First-principles data

Co2NbSi3 (#115); DFT (r2SCAN); calculated bandgap energy 0.00 eV
Ba4SbBr5 (#71); DFT (r2SCAN); hole effective mass (harmonic mean over directions) 0.723 mₑ; max. Γ phonon freq. (computed cell) 128.0 cm^-1
MnGaGe (P4/nmm), -1.2% biaxial strain in the (100) plane; MS-PBEl; D(E) averaged from about 0.2 eV below to about 0.2 eV above EF 0.410 states/eV per atom; near-EF spin polarization 43.45 %; maximum atom-resolved spin moment 2.448 Bohr magnetons [experiment: unstrained MnGaGe (Cu2Sb type, P4/nmm): ordered moment = 1.66 μB (for Mn, M(I) site)]
Sc4YAl3N8 (#160); PET-MAD-S 1.6 (machine-learned potential); lowest Γ-point phonon frequency excluding acoustic modes (imaginary reported as negative) 79.49 cm^-1; lattice thermal conductivity (κxx + κyy + κzz)/3 at room temperature 8.353 W/mK; lattice contribution to the thermal conductivity normal to the c axis at room temperature 8.478 W/mK; c-axis lattice thermal conductivity at room temperature 8.103 W/mK; mean phonon thermal conductivity κph at room temperature, excluding phonon-isotope scattering 8.354 W/mK
La4TeSe3S2 (#6); rVV10; Hill shear modulus 11.16 GPa; Hill Young's modulus EH 29.67 GPa; max. Γ phonon freq. (computed cell) 213.7 cm^-1; excess enthalpy over a mechanical mixture of R-3m La2Te2S and R-3m La2Se2S 2.615 meV per atom; Poisson's ratio νH in the Hill approximation 0.330
Mg2GeSiN4 (#82); MACE-MPA-0+D3(BJ) (machine-learned potential); elastic constant C44 163.9 GPa; Poisson's ratio νH in the Hill approximation 0.268; vL (polycrystal) 8.672 km/s; aggregate shear-wave velocity VS 4.882 km/s; Debye temperature from elastic constants 723.2 K
HfMoSi2C4 (#156); hybrid DFT (HSE06); volume 12.2 Å3/atom
V3C2N (#71); DFT (r2SCAN) (remark: without LO-TO splitting); ω_max(Γ) 692 cm^-1
In2PbI6 (#146); DFT (PBEsol) (remark: doubtful); ⟨ε∞⟩ 6.520; directionally averaged long-wavelength refractive index 2.553
In6Sb3Te2Se (#12), on the lattice of Y6Sb3Te2Se; hybrid DFT (HSE06); calculated bandgap energy 0.00 eV
Pb6SSe5 (#12), -1% biaxial strain in the (100) plane; DFT (r2SCAN); lowest Γ-point phonon frequency excluding acoustic modes (imaginary reported as negative) 17.98 cm^-1
Bi2S2Te (#12), +0.75% uniaxial strain along [100]; HSE06+D3(BJ) (remark: without LO-TO splitting); ω_max(Γ) 256 cm^-1
GeCu2O4 (#15), +1.2% uniaxial strain along [100]; DFT (PBEsol) (remark: without LO-TO splitting); ω_max(Γ) 721 cm^-1
CdHg3ZnS5 (R3m), at 1 GPa; hybrid DFT (HSE06); calculated direct gap Eg,dir 0.947 eV
B7N4P3 (#119); hybrid DFT (HSE06); calculated bandgap energy 1.59 eV
MgCdNb2S7 (#5); MS1; hole effective mass (harmonic mean over directions) 1.331 mₑ
AgGaGeSe4 (I-4), +2.4% uniaxial strain along [100], other dimensions held; GW (G₀W₀@HSE06); calculated bandgap energy 2.50 eV [experiment: unstrained Ag0.5Ga0.5Ge0.5Se2 (alloy, I-42d): band gap = 1.85 eV (optical absorption)]
rock-salt PbSe (Fm-3m); PET-OMAD-S (machine-learned potential); Hill shear modulus 21.63 GPa; Hill Young's modulus EH 56.37 GPa; elastic constant C11 123.6 GPa; elastic constant C12 9.79 GPa; elastic constant C44 9.78 GPa; Poisson's ratio νH in the Hill approximation 0.303 [experiment: shear modulus = 26.2 GPa (isotropic average of measured elastic constants), Young's modulus = 65.2 GPa (300 K, ultrasonic pulse-echo), C11 = 123.7 GPa (rock salt, 298 K), C12 = 19.3 GPa (rock salt, 298 K), C44 = 15.53 GPa (cubic, single crystal, 298 K), Poisson's ratio = 0.27 (polycrystal)]
A15 V3Co; DFT (PBEsol); λ 0.294; electron MFP at room temperature 5.162 nm
Cs2Rb2MgCd3P4 (#42); DFT (r2SCAN); electron effective mass 0.24 mₑ
BaMgAl (#139), -1% uniaxial strain along [110]; DFT (PBEsol); lowest Γ-point phonon frequency excluding acoustic modes (imaginary reported as negative) 67.66 cm^-1
AlYZn4 (#191); DFT (PBEsol); volume 17.0 Å3/atom
GaAl3N2P2 (Pm), +4.5% uniaxial strain along [001]; MACE-MPA-0 (machine-learned potential); E_strained − E_unstrained 12.33 meV per atom; longitudinal stress in uniaxial tension (+) or compression (−) 5.780 GPa
Ba2CuZn (R3m), at 3 GPa; SevenNet-l3i5 (machine-learned potential) (remark: without LO-TO splitting); ω_max(Γ) 193 cm^-1
Cd2Sn2S3Te (#38); DFT-LDA (remark: without LO-TO splitting); ω_max(Γ) 248 cm^-1
marcasite-type OsP2; M06; calculated bandgap energy 2.13 eV [experiment: optical gap = 1.2 eV (ceramic, 298 K, diffuse reflectance)]
In2Ga2AlAs5 (#119), -1.6% biaxial strain in the (001) plane; r2SCANh+SOC; volume 24.3 Å3/atom
LaNbS4 (C2/c); PBEsol+DMFT; maximum long-time d-shell magnetic moment in the paramagnetic phase 0.000 Bohr magnetons; largest instantaneous d-shell moment m_inst 1.630 Bohr magnetons
In3Ga2Al2N7 (#119); DFT (PBEsol); lowest Γ-point phonon frequency excluding acoustic modes (imaginary reported as negative) 71.33 cm^-1
YGaCO (#166); DFT (r2SCAN); electron effective mass 0.53 mₑ
Sc2TaNbO8 (P2); AM05; ⟨ε∞⟩ 5.323; directionally averaged long-wavelength refractive index 2.307
CaPbS2 (#12); DFT (PBEsol); lowest Γ-point phonon frequency excluding acoustic modes (imaginary reported as negative) 45.00 cm^-1; ⟨ε∞⟩ 8.188; lattice thermal conductivity (κxx + κyy + κzz)/3 at room temperature 2.499 W/mK; mean phonon thermal conductivity κph at room temperature, excluding phonon-isotope scattering 2.505 W/mK; directionally averaged long-wavelength refractive index 2.861